Simulation summary

Ga2AlAsN2 (C2221) by PBEsol (remark: doubtful) -> directionally averaged hole effective mass (harmonic mean) 0.306 mₑ
Sn4AuPt3Sr2 (#115) by SCAN (remark: doubtful: it includes the strain energy of another functional's geometry) -> ΔE_f -0.90 eV per atom
W3TaS4Se4 (#44), biaxial ε_∥ = -1.6%, (010) plane by GFN1-xTB (tight binding) -> electronic DOS in a window of about ±0.4 eV centered on the Fermi energy 0.464 states/eV per atom
Sr2CN2Cl2 (P-3m1) by PET-MAD-S 1.6 (machine-learned potential) (remark: without LO-TO splitting) -> highest optical phonon frequency at Γ 2071 cm^-1
C2H6O2S (#63) by rVV10 -> calculated lowest direct bandgap 5.969 eV
HfFePtSi2 (I-4m2) by WC -> volume per atom 14.5 Å^3/atom
Ba2CdSeO6 (Fm-3m) by HSE06 -> Poisson's ratio from the Hill-averaged bulk and shear moduli 0.281, longitudinal wave speed c_L in a polycrystal 5.606 km s⁻¹, S-wave velocity of the polycrystalline material 3.095 km s⁻¹, Debye temperature from elastic constants 430.1 K
orthorhombic indium monosulfide (#58) by PBEsol -> calculated lowest direct bandgap 1.481 eV [measured: smallest direct gap 2.58 eV (orthorhombic, single crystal, 10 K, optical absorption)]